| Formula | Symmetry | Case | Method | Result | lab value |
|---|---|---|---|---|---|
| BaMg2Ga6 | Immm | - | r2SCAN | colour CIELAB (L*) 83; colour CIELAB (a*) -2; colour CIELAB (b*) 1; colour CIELAB (C*) 2 | - |
| RbZn4(BO3)3 | P2/c | - | HSE06 | theoretical least direct gap 4.79 eV; theoretical band gap with spin-orbit coupling 4.77 eV | - |
| PtCrSnO6 | P4_2nm | 119Sn Mössbauer resonance | r2SCAN | isomer shift against CaSnO3 or SnO2 (Sn) 0.17 mm/s; quadrupole splitting (Sn) -0.58 mm/s; field gradient Vzz (Sn) 6.72 ×10²¹ V/m²; field gradient's asymmetry (Sn) 0.46 | - |
| C14H28N2O8 | P-1 | - | r2SCAN | r2SCAN gap without the coupling 5.20 eV | - |
| Sr2In3Ge | Cm | - | r2SCAN | bulk modulus 41 GPa | - |
| TlHgRu2O8 | C2/m | - | r2SCAN | distance to the next valence band of its spin 0.27 eV | - |
| Rb2PbZnO4 | I-4 | - | r2SCAN | field gradient Vzz (O) 12.0 ×10²¹ V/m²; field gradient's asymmetry (O) 0.24; quadrupole coupling size (O) 7.41 MHz; highest NQR line (O) 2.20 MHz | - |
| BaHg | Pm-3m | - | r2SCAN | wavelength (dip in reflectance) 400 nm; reflectance (dip in reflectance) 51 % | - |
| LaIrB | Cmce | - | r2SCAN | unscreened plasma energy of free electrons 2.61 eV; least unscreened plasma energy over polarisations 2.41 eV; lowest plasmon 11.81 eV; sunlight absorbed by an opaque piece 51 %; daylight through a 10 nm film 31 %; width of hyperbolic range 0.00 eV | - |
| Ag2CuCdBr6 | P1 | - | r2SCAN+rVV10 | distance to the next valence band of its spin 0.02 eV | - |
| Cs2NpBr4Cl2 | C2/m | - | r2SCAN+rVV10 shifted to the HSE06 gap | refractive index at long wavelengths 1.80; electronic permittivity 3.24; refractive index at 589 nm 1.84; birefringence at long wavelengths 0.043; birefringence at 589 nm 0.052; Abbe number 28 | - |
| AgCuPu2O8 | P-1 | - | r2SCAN | nearest neighbours (Pu–O) 1.87 Å; nearest neighbours (Cu–O) 1.92 Å; nearest neighbours (Ag–O) 2.03 Å | - |
| K6TeO6 | R-3 | - | r2SCAN | formation energy -1.52 eV/atom | - |
| CaMoF5 | P2_1/c | - | r2SCAN+U | quadrupole coupling size (Mo) 4.12 MHz; highest NQR line (Mo) 1.23 MHz | - |
| KYb3F10 | Fm-3m | - | r2SCAN | magnetic moment 0.21 μB/atom | - |
| ScPd2Cu | P4/mmm | - | r2SCAN | theoretical band gap 0.00 eV | - |
| Sr2LaMn3O9 | C2/c | - | r2SCAN+U | volume 11.4 Å³/atom | - |
| C13H10N4O | P-1 | - | r2SCAN+rVV10 shifted to the HSE06 gap | refractive index at long wavelengths 1.83; electronic permittivity 3.36; refractive index at 589 nm 1.89; birefringence at long wavelengths 0.473; birefringence at 589 nm 0.544; Abbe number 19 | - |
| Tl2MnSnTe4 | I-42m | - | r2SCAN+rVV10 | volume 32.1 Å³/atom | volume 31.72 Å³/atom (175 K, diffraction) |
| La2MgCo | C2/m | - | r2SCAN | field gradient Vzz (Mg) -1.53 ×10²¹ V/m²; field gradient's asymmetry (Mg) 0.02; quadrupole coupling size (Mg) 7.37 MHz; highest NQR line (Mg) 2.21 MHz; field gradient Vzz (Co) -8.46 ×10²¹ V/m²; field gradient's asymmetry (Co) 0.47 | - |
| HfNbSnB | P-3m1 | - | r2SCAN | resistivity times mean free path along worst axis 25.6 ×10⁻¹⁶ Ω m² | - |
| HfZrMoAu | P4mm | - | r2SCAN | nearest neighbours (Hf–Mo) 2.85 Å; nearest neighbours (Zr–Mo) 2.86 Å; nearest neighbours (Hf–Au) 2.95 Å | - |
| Sc3IrO | R-3c | - | r2SCAN | field gradient Vzz (Sc) 1.28 ×10²¹ V/m²; field gradient's asymmetry (Sc) 0.74; quadrupole coupling size (Sc) 6.79 MHz; highest NQR line (Sc) 1.37 MHz; field gradient Vzz (O) -0.28 ×10²¹ V/m²; field gradient's asymmetry (O) 0.00 | - |
| PbOsBr6 | C2/c | - | r2SCAN+rVV10 | electron mass (along b) 4.7 m_e; electron mass (at 11° from c) 8.3 m_e; electron mass (at 11° from the normal to the bc plane) 16 m_e | - |